Crystal; Symmetry; Case; Functional; Remark; Atomic volume [Å³ per atom]; experimental value
Ga4BNP4; R3m; -; DFT-HSE06; -; 17; -
NbTaSc2O8; C2; -; SevenNet-0 (machine-learned potential); -; 11; -
AlIn2BAs4; Amm2; at 3 gigapascals; B1WC; -; 22; -
Zn2BeMgTe4; R3m; -1.6% biaxial strain parallel to (10-10); r2SCAN+D4; -; 27; -
Pd3PtAg2S6; P-3m1; -; DFT-PBEsol; -; 18; -
LiNaCs2Te2; P-4m2; -; PET-OMat-S (machine-learned potential); -; 39; -
KBSiS4; I-4; -; DFT (LDA); -; 21; -
CdPbBr2I2; C2/m; -; r2SCAN+D3(BJ); -; 36; -
CsNaPH; P3m1; at 3 GPa; DFT-PBEsol; -; 23; -
AlIrPt2Co2; P4mm; -; DFT-HSE06; -; 14; -
CsHS3; P2_1; -; PBE0; -; 29; -
MnSiO3; Pmma; -; r2SCAN+rVV10; not the ground state; 12; MnSiO3 (P-1): volume 11.60 Å³/atom (diffraction)
Ga5InN6; P3m1; -; MACE-MPA-0+D3(BJ) (machine-learned potential); -; 12; -
Sr2AuO2F; R-3m; -; PET-OMAD-S (machine-learned potential); -; 19; -
InNiRhSc; F-43m; -; DFT-r2SCAN; -; 16; -
Al4NP3; Amm2; at 12 gigapascals; MACE-MPA-0 (machine-learned potential); -; 16; -